PET-OMAD-S (machine-learned potential) predicts that tetragonal Mg₄Pd₃In in P4/mmm (remark: doubtful: it relaxed to a cell whose proportions differ from the given one's by over 8%; without LO-TO splitting) has a maximum zone-center phonon frequency (no LO-TO splitting) of 298 cm^-1. r2SCAN gives trigonal BaSr₂S₃ in P3̄m1 (remark: without LO-TO splitting) a maximum zone-center phonon frequency (no LO-TO splitting) of 259 cm^-1. r2SCAN gives tetragonal In₂B₃N₅ in I4̄m2 (at 2 GPa) (remark: without LO-TO splitting) a maximum zone-center phonon frequency (no LO-TO splitting) of 1050 cm^-1. HSE06 gives HfZrTa2Si2 in I4mm (remark: without LO-TO splitting) a maximum zone-center phonon frequency (no LO-TO splitting) of 365 cm^-1. LDA predicts that rhombohedral La₂AsTe in R3̄m (biaxially strained by -0.5% in the (112̄0) plane) (remark: without LO-TO splitting) has a maximum zone-center phonon frequency (no LO-TO splitting) of 185 cm^-1. PET-OMat-S (machine-learned potential) gives La2Ag2SiAl in P3m1 (remark: without LO-TO splitting) a maximum zone-center phonon frequency (no LO-TO splitting) of 255 cm^-1. MACE-MPA-0 (machine-learned potential) gives cubic AuIn in Pm3̄m (remark: without LO-TO splitting) a maximum zone-center phonon frequency (no LO-TO splitting) of 74 cm^-1. PET-MAD-S 1.6 (machine-learned potential) predicts that rhombohedral ordered Cd₀.₂₅Hg₀.₇₅S₀.₂₅Te₀.₇₅ in R3m (remark: without LO-TO splitting) has a maximum zone-center phonon frequency (no LO-TO splitting) of 231 cm^-1. rVV10 predicts that trigonal ZrTi₂S₂Se₄ in P3m1 (remark: without LO-TO splitting) has a maximum zone-center phonon frequency (no LO-TO splitting) of 327 cm^-1. PET-OMat-S (machine-learned potential) predicts that tetragonal Cr₂Mn₃Al in P4/mmm (at 5 GPa) (remark: without LO-TO splitting) has a maximum zone-center phonon frequency (no LO-TO splitting) of 392 cm^-1. r²SCAN+D3(BJ) predicts that In3Te4 in R-3m (+1% biaxial strain in the (0001) plane, other dimensions held) (remark: without LO-TO splitting) has a maximum zone-center phonon frequency (no LO-TO splitting) of 155 cm^-1. vdW-DF3-opt1 predicts that hexagonal HfNb₂ in P6̄m2 (remark: without LO-TO splitting) has a maximum zone-center phonon frequency (no LO-TO splitting) of 193 cm^-1. HSE06 gives hexagonal barium silicide in P6/mmm (+0.5% axial strain in the [112̄0] direction) (remark: without LO-TO splitting) a maximum zone-center phonon frequency (no LO-TO splitting) of 450 cm^-1. When BaSi2 (orthorhombic, Pnma) is measured, the highest zone-centre phonon is 486 cm⁻¹ (film, Raman microscopy). PBEsol predicts that Ti8Fe2ZnCd in I4/mmm (remark: without LO-TO splitting) has a maximum zone-center phonon frequency (no LO-TO splitting) of 341 cm^-1. rVV10 gives monoclinic HfSn₂S₄Se₂ in Cm (biaxially strained by +1.2% in the (001) plane) (remark: without LO-TO splitting) a maximum zone-center phonon frequency (no LO-TO splitting) of 300 cm^-1. PET-OMAD-S (machine-learned potential) predicts that Ba2PtH4 in I4/mmm (remark: without LO-TO splitting) has a maximum zone-center phonon frequency (no LO-TO splitting) of 1949 cm^-1.